First-principles data

formula	space group	theory	PBEsol Reuss bulk modulus K$_R$ at room temperature [GPa]	expt.
orthorhombic GaZnCu$_2$	Pnma	PBEsol, Reuss's bound at 300 K	119	-
tetragonal NbSiAs	P4/nmm	PBEsol, Reuss's bound at 300 K	160	-
orthorhombic NiLuB$_4$	Cmmm	PBEsol, Reuss's bound at 300 K	205	-
orthorhombic Ga$_3$MgEr	Imma	PBEsol, Reuss's bound at 300 K	67.3	-
Ca2MgNi3N3	P42/mmc	PBEsol, Reuss's bound at 300 K	109.2	-
orthorhombic Ir$_2$PrB$_2$	Fddd	PBEsol, Reuss's bound at 300 K	198	-
Sr4Bi3	I-43d	PBEsol, Reuss's bound at 300 K	29.6	-
tetragonal Ru$_2$YB$_2$	I4/mmm	PBEsol, Reuss's bound at 300 K	95.1	-
cubic PbNi$_2$Lu	Fm-3m	PBEsol, Reuss's bound at 300 K	112.3	-
α-Sn$_4$Ir	-	PBEsol, Reuss's bound at 300 K	87.2	-
DyIrSi2	Cmcm	PBEsol, Reuss's bound at 300 K	137	-
LaVTcB6	Imm2	PBEsol, Reuss's bound at 300 K	227	-
rhombohedral Zn$_{15}$Ni$_2$Lu$_2$	R-3m	PBEsol, Reuss's bound at 300 K	97.3	-
Nb2MoSi2	P4/mbm	PBEsol, Reuss's bound at 300 K	210	-
tetragonal In$_4$ZnAg	I422	PBEsol, Reuss's bound at 300 K	51	-
orthorhombic Al$_4$Ga	Cmcm	PBEsol, Reuss's bound at 300 K	69	-
orthorhombic Al$_2$NiY	Cmcm	PBEsol, Reuss's bound at 300 K	92.1	-
LuRh2In	Fm-3m	PBEsol, Reuss's bound at 300 K	150.6	-
filled skutterudite Os$_4$LaP$_{12}$	Im-3	PBEsol, Reuss's bound at 300 K	182.8	bulk modulus = 190 GPa (powder, high-pressure synchrotron XRD)
rhombohedral BaSi$_8$	R-3m	PBEsol, Reuss's bound at 300 K	73.9	-
Ir4Zn3Ge	Im-3m	PBEsol, Reuss's bound at 300 K	235.5	-
trigonal Zn$_2$Cu$_3$Li	P-3m1	PBEsol, Reuss's bound at 300 K	100	-
hexagonal PrBr	P6$_3$/mmc	PBEsol, Reuss's bound at 300 K	45	-
Mg2RhB6	Cmmm	PBEsol, Reuss's bound at 300 K	180.1	-